Crystal & Space group & System & Method & Remark & Result & observed \\
\hline
Rh2ZnAl & Fm-3m & - & GGA-PBEsol & - & V/N 13.1 A^3/atom & - \\
wurtzite boron monoarsenide & - & - & PET-OMAD-S (machine-learned potential) & - & shear modulus (VRH average) 106.5 GPa; isotropic Young's modulus in the Voigt–Reuss–Hill (VRH) scheme 255.0 GPa; Γ-point frequency of the computational cell's topmost phonon branch 711.4 cm-1; Poisson's ratio (Voigt–Reuss–Hill average) 0.197; vL (polycrystal) 7.359 km/s; vt (polycrystal) 4.520 km/s & BAs (cubic, F-43m): shear modulus 128 GPa, Young's modulus 388 GPa (single crystal), Poisson's ratio 0.22 \\
PdAuAgSn2 & P3m1 & - & PET-MAD-S 1.6 (machine-learned potential) & without LO-TO splitting & maximum zone-center phonon frequency (no LO-TO splitting) 164 cm-1 & - \\
N4NbTaTi2 & P3m1, No. 156 & - & GGA-PBEsol & - & bulk modulus 229 GPa & - \\
TiNbMn2 & P4/mmm & - & r2SCAN+SOC & - & magnetization M 0.15 μB per atom & - \\
CaP2Zn2 & P-3m1, No. 164 & - & GGA-PBEsol & - & lowest optical-branch frequency at the BZ center (negative for an imaginary mode) 90.67 cm-1; lattice thermal conductivity (κxx + κyy + κzz)/3 at room temperature 6.831 W/m-K; lattice thermal conductivity perpendicular to the c axis at room temperature 7.718 W/m-K; c-axis phonon thermal conductivity κph at room temperature 5.056 W/m-K; isotopically pure lattice thermal conductivity κ_pure at room temperature, averaged over x, y and z 7.050 W/m-K & thermal conductivity 3.3 W/(m K) (295 K, experimental lattice thermal conductivity) \\
CaO6Sc2Zr & R3, No. 146 & +3.6% [11-20]/[0001] shear strain & HSE06 hybrid DFT & - & calculated direct gap Eg,dir 6.173 eV & - \\
Ge2ScY & Pm, No. 6 & - & AM05 & - & V/N 20.5 A^3/atom & - \\
GePbS6Se2Zr2 & Cm, No. 8 & - & r2SCAN+rVV10 & - & V/N 23.7 A^3/atom & - \\
ScGe (scandium monogermanide) & P21/m, No. 11 & - & BEEF-vdW & - & average DOS within approximately ±0.4 eV of the Fermi level 0.537 states/eV per atom & - \\
AlRh2NiC & P4/mmm & - & HISS & without LO-TO splitting & maximum zone-center phonon frequency (no LO-TO splitting) 530 cm-1 & - \\
BiPSiZn & I212121, No. 24 & - & PET-OMat-S+D3(BJ) (machine-learned potential) & - & lowest optical-branch frequency at the BZ center (negative for an imaginary mode) 48.01 cm-1 & - \\
LuCo2Ge2 & Fmmm & - & HSE06 hybrid DFT & - & calculated band gap Eg 0.00 eV & - \\
elpasolite cesium sodium indium chloride & - & - & GGA-PBEsol & - & calculated band gap Eg 3.08 eV & optical gap 4.9 eV (powder, UV-vis absorption) \\
Ag2AuCa3Pt3Sr3 & C2, No. 5 & - & GGA-PBEsol & without LO-TO splitting & maximum zone-center phonon frequency (no LO-TO splitting) 185 cm-1 & - \\
AlAsNi & F-43m, No. 216 & cell parameters taken from NiAlP & LDA (VWN) & - & calculated band gap Eg 0.00 eV & - \\